Simulation summary

Q: What does LDA give for HfAuF<sub>6</sub> (R-3) (remark: doubtful: it includes the strain energy of another functional's geometry)?
A: The formation energy is -2.73 eV per atom.

Task: estimate the r2SCAN result for HfSc3Zn2Al6 (R3m).
Answer: formation energy -0.50 eV per atom

As measured, Bi2Se3 (R-3m) has a volume of 28.38 Å³/atom (diffraction).
Task: estimate the PET-OMat-S+D3(BJ) (machine-learned potential) result for Bi2Se3 (P21/m).
Answer: volume 29.7 Å³ per atom

Q: What does PBEsol give for Ca2VO4 (I4/mmm)?
A: The transverse speed of sound in a polycrystal is 4.667 km/s and the elastic Debye temperature is 682.4 K.

Task: estimate the r2SCAN result for Ta2Ru3CrN6 (C2/m).
Answer: volume 10.0 Å³ per atom

Task: estimate the r2SCAN result for Ta<sub>2</sub>Si<sub>3</sub>C<sub>2</sub>Ge<sub>3</sub> (R3m).
Answer: volume 16.4 Å³ per atom

Q: What does r2SCAN give for monoclinic Ba<sub>2</sub>BiTaO<sub>6</sub> (ε = -4.5% along [010], all other strain components zero) (remark: doubtful: two programs disagree under PBEsol)?
A: The energy relative to the unstrained cell is 24.51 meV/atom.

Task: estimate the r2SCAN result for Y<sub>3</sub>PbC (Pm-3m) ((110) in-plane biaxial strain of -1.6%).
Answer: volume 23.1 Å³ per atom

Q: What does r2SCAN give for GaAl<sub>4</sub>BSb<sub>6</sub> (P3m1)?
A: The formation energy is -0.06 eV per atom.

Q: What does MS-PBEl give for VRh<sub>3</sub> (Pm-3m) ((001) in-plane biaxial strain of -0.8%)?
A: The mean Fermi velocity is 5.190 10⁵ m/s, the energy relative to the unstrained cell is 4.842 meV/atom and the mean in-plane stress, positive in tension is -4.082 GPa.

Q: What does rVV10 give for NaLiNb<sub>2</sub>S<sub>4</sub> (P-3m1)?
A: The computed band gap is 0.62 eV.

Experiment gives unstrained Ti3Cu4 (I4/mmm) a volume of 13.86 Å³/atom (diffraction).
Q: What does PBEsol give for Ti3Cu4 (I4/mmm) (-1.6% uniaxial strain along [001])?
A: The volume is 13.4 Å³ per atom.

Task: estimate the PBEsol result for rhombohedral potassium niobium oxide (remark: doubtful).
Answer: hole mass (harmonic mean over directions) 1.663 m_e

Q: What does DD-r2SCANH give for Sn<sub>3</sub>Pb<sub>5</sub>O<sub>8</sub> (I4mm)?
A: The reflectance at 589 nm is 18.78 %, the refractive index at 589 nm is 2.530, the extinction coefficient at 589 nm is 0.010, the refractive index at 193 nm is 1.705 and the extinction coefficient at 193 nm is 1.616.

Q: What does SevenNet-l3i5+D3(BJ) (machine-learned potential) give for Hg<sub>4</sub>STe<sub>3</sub> (P-43m) ((001) in-plane biaxial strain of -1.5%)?
A: The volume is 32.6 Å³ per atom.

Task: estimate the PBEsol result for CsRbCa2As2 (P4mm).
Answer: volume 35.1 Å³ per atom